DFT results

We ran r2SCAN on CaScSe₂(110) (P4/mmm, #123) (film thickness 5.6 Å) and found that its average distance from each atom to its closest neighbor is 2.760 angstrom, its geometric slab thickness excluding atomic radii is 3.104 angstrom and its smallest interatomic separation is 2.674 angstrom.
When C substituting for O (CO) in NiTeO₂ (R-3m, #166) (1 out of 16) is calculated with r2SCAN (remark: doubtful), the substitution energy E_sub is 4.90 eV.
We ran LAK on ZrTi₂PdSi₄ (Pm, #6) (remark: doubtful: it includes the strain energy of another functional's geometry) and found that its ΔEf is -0.50 eV atom⁻¹.
We ran r2SCAN on As substituting for Ir (As_{Ir}) in VIr₃ (Pm-3m, #221) (with 8.33% arsenic) and found that its DOS within ~0.4 eV of EF is 0.648 states/eV per atom, its spin polarization near the Fermi level is 46.64 %, its total magnetic moment per cell is 2.073 μ_B and its largest atomic spin magnetic moment is 0.900 μ_B.
When a neutral vanadium vacancy (Vac_{V}) (site 1 of 5) in V₁₂Al₃Sn (Pmmm, #47) (32-atom supercell, referenced to the pure elements) is calculated with r2SCAN, the formation energy is 2.56 eV.
When the (10-10) surface of MnHfSb2 (P-3m1) (3.4 Å film) is calculated with HSE12, the DOS within ~0.2 eV of EF is 0.192 states/eV per atom, the spin polarization near the Fermi level is 63.68 % and the largest atomic spin magnetic moment is 4.376 μ_B.
When Lu substituting for Mo in scheelite-type BaMoO4 (I41/a) (1 in 4) is calculated with HISS, the calculated widest gap in the density of states around EF is 1.954 eV, the calculated energy gap between occupied and unoccupied states is 1.392 eV, the total magnetic moment per cell is 3 μ_B and the largest atomic spin magnetic moment is 0.861 μ_B. Experimentally, undoped BaMoO4 (scheelite, I41/a) has an optical gap of 4.47 eV (powder, ball-milled 30 min at 850 rpm, crystallite size 27 nm, UV-Vis absorption).
When Sn substituting for In (SnIn) in D019 Ni₃In (1 out of 6) is calculated with PBEsol, the DOS within ~0.4 eV of EF is 1.173 states/eV per atom, the total magnetic moment per cell is 1.895 μ_B and the largest atomic spin magnetic moment is 0.126 μ_B.
When a neutral O vacancy (VO) in CaNi₃O₄ (Pm-3n, #223) (simulation box of 32 atoms) is calculated with r2SCAN, the DOS within ~0.4 eV of EF is 0.379 states/eV per atom.
When TiRh5As (P4/mmm) is calculated with r2SCAN, the a-axis lattice constant is 3.900 angstrom and the cell parameter along the c axis is 6.733 angstrom.
We ran DD-r2SCANH on Sb substituting for Si in tetragonal SiS2 (I-42d) (1 in 8) (remark: doubtful) and found that its total magnetic moment per cell is 0.500 μ_B and its largest atomic spin magnetic moment is 0.070 μ_B.
When a thin (100)-oriented layer of LaIrAl₃ (approx. thickness 9 Å, In instead of the outermost Al) is calculated with rev-vdW-DF2 (remark: doubtful), the DOS within ~0.2 eV of EF is 0.708 states/eV per atom.
We ran HSE06 on CaZrV₂O₈(100) (I-4m2, #119) (film thickness 3.5 Å) and found that its calculated min. direct gap is 4.431 eV.
We ran PBEsol on a (11-20) film of HgGeS (about 9 Å thick, with Si for the outermost Ge) and found that its average distance from each atom to its closest neighbor is 2.429 angstrom, its thickness between the outermost atoms is 7.243 angstrom and its nearest-neighbor distance between a substituted site and the rest of the film is 2.197 angstrom.
When WRh₅(010) (Amm2, #38) (film thickness 5.4 Å) is calculated with HSE06, the work function φ is 4.54 eV.
We ran PBEsol on RbAlSe₂ (C2/c, #15) and found that its atomic volume is 30.9 Å³/atom.
We ran TM on InTeS₂ (R-3m, #166) and found that its DOS within ~0.2 eV of EF is 0.358 states/eV per atom and its average Fermi velocity is 5.172 10⁵ m/s.
We ran vdW-DF-cx on a neutral Po vacancy (VPo) (site 2 of 2) in Cs₃PoSe (P-6, #174) (simulation box of 30 atoms) (remark: doubtful: the moment doesn't fit the electron count, so bands are partly filled on this k-mesh) and found that its total magnetic moment per cell is 1 μ_B and its largest atomic spin magnetic moment is 0.007 μ_B.
When Sb substituting for Ge in Sc4GeTe3 (Cmmm) (1 in 4) is calculated with r2SCAN+SOC (remark: doubtful: it includes the strain energy of another functional's geometry), the substitution energy E_sub is -0.02 eV.
We ran vdW-DF-cx on Mg₅MnS₆ (C2/m, #12) and found that its largest atomic spin magnetic moment is 4.376 μ_B.
We ran rMS-RPBEl on MoWPt₄Ni₃ (Cm, #8) and found that its DOS within ~0.4 eV of EF is 0.609 states/eV per atom.
We ran PBEsol on RbO₈ (C2/m, #12) and found that its a-axis lattice constant is 9.441 angstrom, its lattice constant b is 5.401 angstrom, its cell parameter along the c axis is 6.581 angstrom, its density ρ is 2.840 g/cm3, its average distance from each atom to its closest neighbor is 1.411 angstrom and its angle between the a and c axes of the conventional cell is 131.9 deg.
When a (110) film of Y4PtIn3 (about 10 Å thick (on the ordered crystal's own axes), with Lu for the outermost Y) is calculated with HISS, the calculated band gap is 0.00 eV.
When CaCu₂Al(10-10) (P6₃/mmc, #194) (film thickness 3.6 Å) is calculated with r2SCAN (remark: doubtful), the work function φ is 3.09 eV.
When a neutral In vacancy (VIn) (6-fold site) in CsIn₃ (F222, #22) (24-site supercell, μ_In at the In-rich limit) is calculated with LDA (remark: doubtful: it includes the strain energy of another functional's geometry), the formation energy is 1.25 eV.
When F substituting for O (FO) in Ba₂ZrRuO₆ (I4/mmm, #139) (1 out of 18) is calculated with HSE06, the substitution energy E_sub is -1.27 eV.
When S substituting for Se (SSe) (next to 1 Mg and 3 Sc) in MgYSc₄Se₈ (R3m, #160) (1 out of 16) is calculated with r2SCAN+SOC, the DOS within ~0.4 eV of EF is 0.528 states/eV per atom.
When Ru₂CuAl₆(100) (C2/m, #12) (film thickness 16.7 Å) is calculated with PBEsol, the DOS within ~0.2 eV of EF is 0.328 states/eV per atom.
When Y₄AlCl₅(010) (C2/m, #12) (film thickness 3.7 Å) is calculated with HISS, the calculated min. direct gap is 0.658 eV.
We ran r2SCAN on a neutral Ti vacancy (VTi) (14-fold site) in Ti₃PtO (I4/mcm, #140) (40-atom supercell, referenced to the pure elements) and found that its formation energy is 1.03 eV.
When Rb₄OBr₂ (I4/mmm, #139) is calculated with MACE-MPA-0 (machine-learned potential), the atomic volume is 37.7 Å³/atom. Experiment gives it a volume of 36.52 Å³/atom (diffraction).
When a thin (100)-oriented layer of Au₃Sn₄ (about 8 Å thick, orientation given in the ordered crystal's axes, with germanium in place of the outermost tin) is calculated with HSE06, the calculated band gap is 0.00 eV.